Within BEEF-vdW, V3As2 [P4/m] is found to have a net magnetic moment μ of 0.16 Bohr magnetons per atom.

Within HSE06, Ni<sub>2</sub>Cu<sub>3</sub> [Immm] (+1% biaxial strain in the (100) plane) is found to have a net magnetic moment μ of 0.35 Bohr magnetons per atom.

Within PBEsol, Ta<sub>3</sub>NbCo<sub>8</sub>Ga<sub>4</sub> [Pm-3m] (spins alternating (110) planes) is found to have a net magnetic moment μ of 0.00 Bohr magnetons per atom.

Within r²SCAN, Ta<sub>5</sub>VCo<sub>10</sub> [Immm] (+3% biaxial strain in the (001) plane, other dimensions held) (remark: doubtful: it relaxed to a cell whose proportions differ from the given one's by over 8%) is found to have a net magnetic moment μ of 0.59 Bohr magnetons per atom.

HfTiVTe<sub>6</sub> [P3m1] (+0.8% biaxial strain in the (0001) plane) was studied in HSE06+D3(BJ) (remark: doubtful: the cells may be in different spin or electronic states, so their differences needn't come from the stated change), where its net magnetic moment μ equals 0.13 Bohr magnetons per atom.

MnIrZn<sub>4</sub> [C2/m] was studied in PBEsol, where its net magnetic moment μ equals 0.00 Bohr magnetons per atom.

Au<sub>4</sub>CoGa [Cmmm] was studied in r²SCAN+rVV10, where its net magnetic moment μ equals 0.33 Bohr magnetons per atom.

Within WC, ReNiSn [F-43m] is found to have a net magnetic moment μ of 0.70 Bohr magnetons per atom.

MnIr4Al5 [P4/mmm] was studied in r²SCAN, where its net magnetic moment μ equals 0.21 Bohr magnetons per atom.

Within vdW-DF, Mn<sub>4</sub>Ru<sub>8</sub>SbAs<sub>3</sub> [Pm-3m] is found to have a net magnetic moment μ of 1.00 Bohr magnetons per atom.

Within PBEsol, ZrFeCo<sub>4</sub> [F-43m] is found to have a net magnetic moment μ of 1.24 Bohr magnetons per atom.

EuSrTi<sub>2</sub>O<sub>6</sub> [I-42m] was studied in OFR2, where its net magnetic moment μ equals 0.69 Bohr magnetons per atom.

MnRuBr<sub>6</sub> [C2/m] (-2.4% biaxial strain in the (010) plane, other dimensions held) was studied in rev-vdW-DF2, where its net magnetic moment μ equals 0.66 Bohr magnetons per atom.

Au<sub>4</sub>MnGa [Cmmm] was studied in HSE12, where its net magnetic moment μ equals 0.74 Bohr magnetons per atom.

RuCo [Pmma] was studied in LDA, where its net magnetic moment μ equals 0.27 Bohr magnetons per atom.

PuIn<sub>2</sub> [Cmmm] (+2.25% biaxial strain in the (100) plane, other dimensions held) was studied in TASK (remark: not the ground state), where its net magnetic moment μ equals 0.00 Bohr magnetons per atom.

As measured, NaCrTe2 (P-3m1) has a saturation moment per atom of 0.65 μB (single crystal, in a saturating field, 2 K, SQUID magnetometry). NaCrTe2 [R-3m] was studied in PBEsol, where its net magnetic moment μ equals 0.75 Bohr magnetons per atom.

NbCr<sub>3</sub>C<sub>4</sub> [Pm-3m] (-2% biaxial strain in the (001) plane) was studied in PBEsol, where its net magnetic moment μ equals 0.29 Bohr magnetons per atom.

Within PBEsol, MnTiVO4 [Cm] (+0.8% biaxial strain in the (010) plane) is found to have a net magnetic moment μ of 0.39 Bohr magnetons per atom.

Within HSE06, Eu2MnH6 [P-3m1] is found to have a net magnetic moment μ of 1.67 Bohr magnetons per atom.

Within r²SCAN, CaCoCu4O6 [Pmm2] (remark: doubtful) is found to have a net magnetic moment μ of 0.08 Bohr magnetons per atom.

Within TM, CoFe<sub>7</sub> [Fm-3m] is found to have a net magnetic moment μ of 2.51 Bohr magnetons per atom.

Within r²SCAN, CoPt<sub>2</sub>Pd<sub>5</sub> [I4/mmm] (remark: doubtful) is found to have a net magnetic moment μ of 0.53 Bohr magnetons per atom.

TlMnF3 [Pm-3m] (-2% uniaxial strain along [001]) was studied in LDA+U, where its net magnetic moment μ equals 0.00 Bohr magnetons per atom.

ScMn<sub>2</sub> [Fd-3m] (on the lattice of ScOs2) was studied in HISS, where its net magnetic moment μ equals 2.06 Bohr magnetons per atom.

TiCo<sub>4</sub>Pt [F-43m] (-1.5% biaxial strain in the (111) plane, other dimensions held) was studied in HSE06, where its net magnetic moment μ equals 1.23 Bohr magnetons per atom.

Fe<sub>4</sub>Pt<sub>3</sub>Ni [Pmmm] was studied in AM05, where its net magnetic moment μ equals 1.66 Bohr magnetons per atom.

RuCo2Ni [Cm] (+2.25% shear strain between [100] and [010]) was studied in BLYP, where its net magnetic moment μ equals 0.75 Bohr magnetons per atom.

Within mBJ, Sr<sub>2</sub>Cu<sub>2</sub>Cr<sub>2</sub>TeS<sub>5</sub> [Pm] (on the lattice of Ba2Cu2Cr2TeS5) is found to have a net magnetic moment μ of 0.50 Bohr magnetons per atom.

Au<sub>3</sub>Ni<sub>4</sub> [C2/m] (spins alternating (010) planes) was studied in r²SCAN, where its net magnetic moment μ equals 0.00 Bohr magnetons per atom.

Within PBEsol, Ru<sub>4</sub>FeAl<sub>3</sub> [P4/mmm] is found to have a net magnetic moment μ of 0.00 Bohr magnetons per atom.

CrMnPt<sub>6</sub> [P4/mmm] was studied in LAK, where its net magnetic moment μ equals 1.05 Bohr magnetons per atom.